Calculated properties

Ti2RhAl8 (#123); DFT (r2SCAN); formation energy -0.5 eV per atom
ordered LiIn0.5Ga0.5Te2 (#82); hybrid DFT (HSE06); highest zone-centre vibration of the computed cell 321.5 cm⁻¹
LaIrC2 (Cmcm); DFT (r2SCAN); formation energy -0.4 eV per atom
VRu2Zn (#123), under uniaxial strain of -0.5% in the [110] direction; PET-MAD-S 1.6 (machine-learned potential) (remark: without LO-TO splitting); highest zone-center phonon frequency 284 cm⁻¹
Ga2SbSe4 (#87); DFT-PBEsol; density of states within about 0.4 eV of the Fermi level 0.370 states/eV per atom
Al5P4As (I-4); DFT-PBEsol; bulk modulus 84 GPa
YLuAgO2 (#107); r2SCAN-L; density of states within about 0.4 eV of the Fermi level 0.189 states/eV per atom
K2CdThS4 (#10); DFT (r2SCAN); density 4.299 g/cm³; mean distance to the nearest neighbour 2.876 Å; lattice constant a 6.988 Å; lattice constant b 4.137 Å; lattice constant c 7.781 Å; β of the conventional cell 108.9 °
CsRbPdH4 (#47); N12; volume 23 Å³ per atom
Na2ThAs2 (#164); DFT-PBEsol (remark: without LO-TO splitting); highest zone-center phonon frequency 197 cm⁻¹
Al5As3O3 (#25); DFT (r2SCAN); formation energy -1.5 eV per atom
CdZn3O4 (R3m), -1.6% biaxial strain in the (11-20) plane; hybrid DFT (HSE06); calculated band gap 1.7 eV [measured: CdZn3O4 (alloy, P63mc): band gap 2.46 eV (film, near-band-edge luminescence)]
ZrTeHCl (R3m); rVV10; hole mass (harmonic mean over directions) 0.885 m_e; shear modulus (Hill average) 22.59 GPa; Young's modulus (Hill average) 56.80 GPa; elastic constant C11 130.6 GPa; elastic constant C12 33.65 GPa
vacancy-ordered double perovskite Cs2PbCl6; DFT-PBEsol; shear modulus (Hill average) 5.86 GPa; Young's modulus (Hill average) 14.94 GPa; elastic constant C11 16.69 GPa; elastic constant C12 8.13 GPa; elastic constant C44 7.24 GPa
Mg3N2 (#167), +1% [0001] uniaxial strain, lateral dimensions fixed; DFT-PBEsol; calculated band gap 1.2 eV [measured: unstrained Mg3N2 (Ia-3): band gap 2.8 eV]
ordered Ge0.5Si0.5O2 (#65), with the lattice vectors of SnSiO4; CAM-B3LYP; calculated smallest direct gap 6.199 eV